Computed values

DD-RSH-CAM with spin-orbit coupling gives Sr3YAlNb4SiO14 in P21 a calculated band gap of 2.8 eV.

Measurements on AgGaTe2 (I-42d) find a band gap of 1.32 eV. HSE06 predicts that AgGaTe2 in Pna21, #33 has a calculated band gap of 1.4 eV.

r2SCAN+U+rVV10 gives Pb2NiF6 in P-3, #147 a calculated band gap of 4.5 eV.

G0W0 with spin-orbit coupling gives LiGeO2F in P21/m, #11 a calculated band gap of 5.4 eV.